Benchmark for Ba3RhC3N3 (P63/m)

### Lattice constant c
| source | value | notes |
|---|---|---|
| r²SCAN | 5.814 Å | calculated |
| measured | 5.816 Å | 293 K, synchrotron powder diffraction |

### Lattice constant a
| source | value | notes |
|---|---|---|
| r²SCAN | 9.266 Å | calculated |
| measured | 9.233 Å | 293 K, synchrotron powder diffraction |

### Highest zone-center phonon (calculated without LO-TO splitting)
| source | value | notes |
|---|---|---|
| r²SCAN | 1781 cm⁻¹ | calculated |
| measured | 1728 cm⁻¹ | powder, Raman spectroscopy |